DFT results

crystal	space group	system	experimental value	method	remark	result
Zr2TaNbTe8	P-3m1	neutral Va_Zr, 36-atom supercell	-	HSE06+D3(BJ)	-	density of states within about 0.4 eV of the Fermi energy 0.445 states/eV per atom
EuMg2Sb2	P-3m1	Yb_Eu, substitution level 1/6	-	PBEsol	-	a-axis lattice constant 4.663 Å; cell parameter along the c axis 7.472 Å; avg. dopant–NN distance (6 neighbors) 3.212 Å; volumetric strain based on volume per atom -0.697 %
BaLaFeO4(100) surface	I4mm	film thickness 9.4 Å	-	r2SCAN	-	surface energy per unit area 0.97 J m⁻²
CrPd2Ag	P4/mmm	-	-	PBEsol	-	polycrystalline transverse sound velocity 2.596 km/s; Debye temperature derived from elastic moduli 352.1 K
Zr2CuSi4	Cmcm	-	-	r2SCAN	-	cell volume per atom 16.0 A^3/atom
Rb3HCl2	-	(11-20) film, about 9 Å thick ({110} on the underlying cubic axes), with Tl for the outermost Rb	-	HSE06	-	ionization energy 4.69 eV
Ti3VC2P2(11-20) surface	P3m1	film thickness 4.7 Å	-	WC	-	density of states within about 0.2 eV of the Fermi energy 0.549 states/eV per atom
Mg2GaAl3O8	R3m	N_O (next to 3 Al and 1 Mg), substitution level 1/32	-	LDA	-	net spin magnetisation per cell 1 μB; largest atomic spin magnetic moment 0.716 μB
CaCuTeF	P4/nmm	-	-	LAK	-	computed band gap 2.29 eV
Sc2PtSn	P4/mmm	-	-	PET-OMAD-S (machine-learned potential)	-	elastic stiffness constant C44 38.55 GPa; Poisson's ratio (Hill) 0.350; polycrystalline longitudinal sound velocity 3.898 km/s; polycrystalline transverse sound velocity 1.871 km/s; Debye temperature derived from elastic moduli 232.0 K
InGaAlP3	Cc	-	-	PET-OMat-S+D3(BJ) (machine-learned potential)	-	compression modulus 77 GPa
HfCrRuAl	F-43m	-	-	r2SCAN	-	cell volume per atom 15.5 A^3/atom
CaPuO4(11-20) surface	R-3m	film thickness 5.8 Å	-	r2SCAN	-	largest atomic spin magnetic moment 3.262 μB
rutile GeO2	P42/mnm	B substituting for Ge, 12.5% B	-	r2SCAN	-	a-axis lattice constant 4.452 Å; cell parameter along the c axis 2.823 Å; avg. dopant–NN distance (6 neighbors) 1.983 Å; volumetric strain based on volume per atom 0.239 %
NpO2	Fm-3m	La substituting for Np, 1 in 8	-	PBEsol	-	largest atomic spin magnetic moment 2.555 μB
YPdBC(100) surface	P4/nmm	film thickness 9.3 Å	-	r2SCAN	-	workfunction 3.60 eV
MoW5S3Te9	Cm	dopants far apart	-	r2SCAN+rVV10	-	shortest Mo···Mo pair distance d_min 7.476 Å
AlGaP2Te4Se4	P1	-	-	MACE-MPA-0 (machine-learned potential)	-	compression modulus 18 GPa
In2Ga3P4As	Cm	-	-	PET-OMat-S (machine-learned potential)	-	min. optical phonon freq. at Γ (imag. as negative) 53.06 cm-1
zinc blende ZnTe	-	-	band gap 2.39 eV (2 K)	HSE06	-	computed largest eigenvalue gap in the neighborhood of the Fermi level 2.227 eV; computed E_LUMO − E_HOMO 2.227 eV
Cs2AgF5	P4/mmm	-	-	TM	doubtful: it includes the strain energy of another functional's geometry	formation enthalpy -2.06 eV/atom
Rb2P2MnS6	P2_1/c	-	volume 25.81 Å³/atom (293 K, diffraction)	HSE06	-	cell volume per atom 27.3 A^3/atom
Ag2Cu3Al5	Cm	Pt_Ag (12-fold site), 25% Pt substitution	-	r2SCAN	-	density of states within about 0.4 eV of the Fermi energy 0.229 states/eV per atom
ZrWMo2S8	P3m1	neutral S vacancy (site 4 of 8), 36-atom cell, from the pure elements	-	r2SCAN+SOC	doubtful: it includes the strain energy of another functional's geometry	E_f 3.30 eV
Pd6S	P-31c	neutral Pd_i, 42-atom supercell	-	r2SCAN	-	density of states within about 0.4 eV of the Fermi energy 0.613 states/eV per atom
CsRbGeCl3Br	Amm2	-	-	PBEsol	doubtful	effective mass of electrons 0.23 mₑ
Au5Ag6Sn	Immm	neutral Au_Ag (next to 4 Ag, 6 Au and 2 Sn), 36-atom supercell	-	PBEsol	-	density of states within about 0.4 eV of the Fermi energy 0.288 states/eV per atom
BaMnRhP2(100) surface	I-4m2	film thickness 7.8 Å	-	HSE06	-	computed band gap 0.00 eV
NbC	P63/mmc	Ta substituting for Nb (site 1 of 2), 1 in 24	-	HSE06	-	density of states within about 0.4 eV of the Fermi energy 0.319 states/eV per atom
Rh2AgSe4	I4_1/amd	-	-	TM	-	density of states within about 0.4 eV of the Fermi energy 0.505 states/eV per atom
MgTaPt2	P4/mmm	-	-	r2SCAN	-	a-axis lattice constant 2.876 Å; cell parameter along the c axis 7.651 Å; crystallographic density D_x 15.62 g/cm³; average nearest-neighbor distance ⟨d_NN⟩ 2.783 Å; shortest interatomic distance d_min 2.775 Å
Sr3GeO	Pnma	(001) surface, 3.5 Å film	-	HSE06	doubtful: it includes the strain energy of another functional's geometry	surface energy per unit area 0.67 J m⁻²